Calculated properties

| Crystal | Space group | System | experiment | Method | Remark | Result |
|---|---|---|---|---|---|---|
| lithium tetraselenophosphate | Pmn21 | - | - | PBEsol | - | compression modulus 27 GPa |
| NpRh2Si2 | I4/mmm | - | - | PBEsol | - | lattice constant a 3.974 angstrom; lattice constant c 10.08 angstrom; crystallographic density Dx 10.41 g/cm³; nearest-neighbor distance averaged over all atoms 2.518 angstrom |
| SiGe3N4O2 | P1 | - | - | r²SCAN+rVV10 | doubtful | directional harmonic mean hole mass ⟨1/mh*⟩⁻¹ 5.902 m0 |
| tetragonal perovskite potassium manganese fluoride | I4/mcm | -3% [001] uniaxial strain | KMnF3 (Pnma): ordered moment 4.8 μB (for Mn, give or take 0.2, at 10 K, by neutron diffraction, on a powder) | HSE06 | not the ground state | largest atomic spin magnetic moment 4.648 μ_B |
| lithium trisilicate | Pbcm | +0.8% [100] uniaxial strain | - | HSE06 | - | longest O–X distance (X = first-shell neighbor) 1.657 angstrom; average transverse strain -0.201 % |
| Si2C3 | C2/m | +1% [100] uniaxial strain | - | PBEsol+D3(BJ) | - | average volume per atom 9.9 Å³ per atom |
| ScNi2Si3 | I4/mmm | +2% [100] uniaxial strain | - | r2SCAN | - | lattice constant c 23.30 angstrom; crystallographic density Dx 4.803 g/cm³; nearest-neighbor distance averaged over all atoms 2.346 angstrom; d_min(Sc–first shell) 2.894 angstrom; longest Sc–X distance (X = first-shell neighbor) 3.036 angstrom; average transverse strain -0.409 % |
| Pb2Cd2SnSe5 | P-1 | at 3 GPa | - | PBEsol | - | average volume per atom 24.3 Å³ per atom |